Calculated properties

Task: estimate the revTPSS result for Cr₃GaB₄ in Pmmm, orthorhombic (+2.4% (001) biaxial strain).
Answer: cell volume per atom 8.8 Å³ per atom

Q: What does vdW-DF-cx give for ferroelectric LiTaO₃ ((112̄0) in-plane biaxial strain of +2.4%, no out-of-plane cell relaxation) (remark: doubtful)?
A: The harmonic mean of the directional hole effective masses is 2.005 m_e.

Q: What does PBE+D3(BJ) give for Al₂NP in P6̄m2, hexagonal?
A: The ΔH_f is 0.18 eV per atom.

Task: estimate the PET-MAD-S 1.6 (machine-learned potential) result for ZrTi7N4 in Amm2 (-1% uniaxial strain along [001]).
Answer: cell volume per atom 12.7 Å³ per atom

Q: What does GGA-PBEsol give for an atomically thin sheet of ordered W₀.₅Mo₀.₅O₃ (biaxial in-plane strain ε = +1%) (remark: doubtful)?
A: The WF is 8.44 eV.

Task: estimate the GGA-PBE result for Al4P2AsSb in Pmm2 (at 3 GPa) (remark: doubtful).
Answer: ε_∞ (isotropic average) 9.478 and orientationally averaged refractive index in the long-wavelength limit 3.079

Q: What does PBE+D3(BJ) give for GaAs in P63/mmc (at 4 GPa)?
A: The D(E_F) is 0.387 states/eV per atom.

Task: estimate the GW (G₀W₀@PBE) result for WO3 in Pm-3m.
Answer: calculated electronic band gap 1.13 eV
In experiments on WO3 (P21/c), the band gap is 2.6 eV.

Task: estimate the GGA-PBEsol result for a sheet of TeMoO6.
Answer: DOS near E_F (about ±0.2 eV) 0.206 states/eV per atom

Task: estimate the DFT-LDA result for In4Al2P3Sb3 in Cm.
Answer: ΔH_f -0.17 eV per atom

Q: What does rigid-ion Morse (force field) give for MnCr₂O₄ in F4̄3m, cubic (-1% (001) biaxial strain)?
A: The strain energy per atom is 1.211 meV per atom and the mean in-plane stress (negative in compression) is -1.785 GPa.

Q: What does r²SCAN give for GeSi₁₁ in C2, monoclinic (+2.25% shear, axes [100] and [010])?
A: The harmonic mean of the directional hole effective masses is 0.218 m_e, the strain energy per atom is 2.621 meV per atom and the shear stress τ is 1.836 GPa.

Task: estimate the DFT-LDA result for LaAsO₄ in I4₁/amd, tetragonal (at 4 GPa).
Answer: static dielectric constant ε_0 10.2

Q: What does PET-OMat-S (machine-learned potential) give for Ir₃ZnN in Pm3̄m, cubic?
A: The polycrystalline longitudinal sound velocity is 4.481 km s⁻¹, the transverse acoustic velocity v_T in polycrystalline form is 1.980 km s⁻¹ and the Debye temperature Θ_D from the average sound velocity is 278.8 K.

Q: What does r²SCAN give for SnC in I4̄m2, tetragonal?
A: The cell volume per atom is 16.8 Å³ per atom.

Q: What does DFT-LDA give for SiO2 in Fd-3m (-1.2% uniaxial strain along [111]) (remark: without LO-TO splitting)?
A: The highest Γ-point phonon frequency is 1196 1/cm.
Measurements on unstrained SiO2 (rutile (stishovite), P42/mnm) find a highest zone-centre phonon of 967 cm⁻¹ (Raman scattering).